FeCoF2Cl2 in Cmmm by DFT (PBEsol) => formation energy -1.27 eV atom⁻¹
Si4Ge3C in P-43m, +1% biaxial strain in the (111) plane by DFT (PBEsol) => total energy per atom referenced to zero strain 2.462 meV per atom, average of the two in-plane principal stresses (tension taken as positive) 2.218 GPa
GaInAsSb in R3m, +4.5% uniaxial strain parallel to [0001] by revTPSS => volume per atom 29.5 Å³/atom
rutile (titanium dioxide) by DFT (PBE) => computed bandgap 1.86 eV [experimental value: band gap = 3.0 eV (rutile, bulk)]
InScN2 in P3m1, constrained to the InGaN2 lattice by DFT (PBEsol) => mean NN distance 2.051 Å, mean Sc-site bond distance (CN = 4) 2.029 Å
ZrN in P63/mmc, on the lattice of TaN by PET-OMAD-S (machine-learned potential) => bulk elastic modulus 382 GPa [experimental value: unstrained ZrN (Fm-3m): bulk modulus = 248 GPa]
PtZnGe2 in P-3m1 by optB88-vdW => volume per atom 18.8 Å³/atom
Zr3Mo4CrN8 in P3m1, +0.8% uniaxial strain parallel to [0001] by DFT (PBEsol) (remark: doubtful) => mean lateral strain ε_lat -0.245 %
BaNiF4 in Cmc21, +0.75% uniaxial strain along [100] by DFT (PBEsol) => maximum first-shell Ba–neighbour separation r_max 2.783 Å, mean lateral strain ε_lat -0.329 %
TiMoSi4 in F222, +1.5% uniaxial strain parallel to [001] by DFT (PBE) => computed bandgap 0.00 eV
ScAlN2 in Cm by DFT-LDA (remark: doubtful: it includes the strain energy of another functional's geometry) => formation energy -1.92 eV atom⁻¹
GeSi6C in Cm by vdW-DF-cx => volume per atom 17.9 Å³/atom